formula	symmetry	case	method	remark	result	measured
ordered CaTe₀.₇₅Se₀.₂₅	Pm-3m	neutral missing calcium atom (next to 6 Te), 32-atom cell, from the pure elements	PBEsol	-	defect formation enthalpy ΔH_f 5.39 eV	-
CsCaYTe3	Cmcm	-	PBE	-	cell length a 4.757 angstrom; unit-cell parameter b 17.42 angstrom; lattice constant c 12.27 angstrom	-
ZnCdSSe(11-20) surface	P3m1	6.1 Å film	PBE	-	ionization potential (IP) 5.93 eV	-
GeSb₂Se₄	R3m	sheet, 1 layer	rev-vdW-DF2	-	E_form -0.20 eV atom⁻¹	-
PtAs	P63/mmc	(11-20) surface, 7.8 Å film	r2SCAN+rVV10	-	vacuum work function 4.48 eV	-
CdI2	-	sheet	r2SCAN+D3(BJ)	-	ionization potential (IP) 6.75 eV	-
Ge₂SiC	P3m1	-	PBE	-	E_form 0.54 eV atom⁻¹	-
SiSe₂ (silicon diselenide)	I-42d	(110) face, 10.6 Å film	PBE	-	ionization potential (IP) 6.17 eV	-
intermetallic RhCo(11-20) surface	P-6m2	5.2 Å film	vdW-DF-cx	-	vacuum work function 4.36 eV	-
calcium magnesium hafnium phosphide (CaMgHf₂P₄)	P4/mmm	neutral native calcium interstitial, 32-atom cell	AM05	-	density of states within about 0.4 eV of the Fermi energy 0.208 states/eV per atom	-
WS₂ (tungsten disulfide)	P6₃/mmc	sheet, 2 layers	LDA	-	electron affinity χ 3.82 eV	WS2 (R3m): electron affinity 3.62 eV (film, 1 layer, inverse photoemission with UPS)
indium aluminum phosphide (In₂AlP₃)	Cc	(010) face, 3.5 Å film	r2SCAN+D3(BJ)	-	ionization potential (IP) 5.74 eV	-
GeSSe	-	sheet	LDA	doubtful	vacuum work function 6.09 eV	-
Y2Pd2Pb	P4/mbm	(100) surface, 11.6 Å film	r2SCAN	-	avg. NN distance r_NN 2.860 angstrom; film thickness (nucleus to nucleus) 9.895 angstrom; shortest interatomic distance d_min 2.760 angstrom	-
Sn2S2SeTe	P3m1	neutral S-on-Sn antisite (next to 3 Se and 3 Te), under -0.75% of biaxial strain in the (0001) plane (on the ordered crystal's own axes), 24-atom cell	PBE+D3(BJ)	-	density of states within about 0.4 eV of the Fermi energy 0.239 states/eV per atom	-
WPO₅	P4/nmm	-	r2SCAN	doubtful	density of states within about 0.4 eV of the Fermi energy 0.350 states/eV per atom	-
ruthenium platinum oxide (Ru₃PtO₈)	Cmmm	nitrogen dopant on an oxygen site (site 2 of 3), 6.25% N	PBEsol	-	cell length a 6.336 angstrom; unit-cell parameter b 6.362 angstrom; lattice constant c 6.216 angstrom; average distance from the impurity site to the 3 nearest atoms 1.907 angstrom; relative change in volume per atom 0.138 %	-
TiO2-II	Pbcn	(100) surface, 9.2 Å film	HSE03	-	electron affinity χ 5.09 eV	TiO2 (phase not stated): electron affinity 4.1 eV (from conduction band minimum versus vacuum)
In2GaP2As	P3m1	Hg substituting for In (site 4 of 4), 1 in 12	PBEsol	doubtful	substitutional energy 1.22 eV	-
Nb	Im-3m	-	WC	-	density of states within about 0.2 eV of the Fermi energy 1.493 states/eV per atom; average band velocity magnitude at E_F 5.702 10⁵ m/s	-
bismuth aluminum oxide (Bi₂Al₄O₉)	Pbam	neutral missing bismuth atom, 30-atom cell	PBEsol	-	M_tot per cell 1 Bohr magnetons; largest single-site spin moment (m_max) 0.287 Bohr magnetons	-
BiSb₅Se₃Te₆	Cm	-	PET-OMat-S+D3(BJ) (machine-learned potential)	-	mean atomic volume 30.3 Å³ per atom	-
LiAlSi	P4/nmm	(001) surface, 6.6 Å film	rev-vdW-DF2	-	density of states within about 0.2 eV of the Fermi energy 0.134 states/eV per atom	-
RuAl (ruthenium aluminide)	R-3m	neutral ruthenium antisite on the aluminum site, under +1% of biaxial strain in the (111) plane, 32-atom cell, Ru-rich	PET-OMAD-S (machine-learned potential)	-	defect formation enthalpy ΔH_f 0.49 eV	-
GaP	R-3m	-	WC	-	calculated min. direct gap 1.029 eV	GaP (F-43m): smallest direct gap 2.78 eV (298 K, at zone centre)
intermetallic AlCo	P4/mmm	-	EAM (force field)	-	mean atomic volume 10.9 Å³ per atom	-
TaNbVN3	P3m1	neutral Ta-on-V antisite, 24-atom cell, from the pure elements	PBE	-	defect formation enthalpy ΔH_f -0.19 eV	-
FePt	R-3m	(11-20) surface, 5.4 Å film	PBEsol	-	vacuum work function 4.83 eV	-
WGeSi(110) surface	I4mm	11.6 Å film	PBE	-	avg. NN distance r_NN 2.567 angstrom; film thickness (nucleus to nucleus) 9.716 angstrom; shortest interatomic distance d_min 2.496 angstrom	-
ordered Sn₀.₂₅Si₀.₇₅O₂	Pmmm	silver dopant on a silicon site (site 1 of 3), 1 in 9	MACE-MPA-0 (machine-learned potential)	-	substitutional energy 9.89 eV	-
WC-type niobium nitride(11-20) surface	-	5.9 Å film	PBE	-	surface energy per unit area 2.83 J/m2	-
NiCoGeSi	P2₁	-	revPBE	doubtful: it includes the strain energy of another functional's geometry	E_form -0.25 eV atom⁻¹	-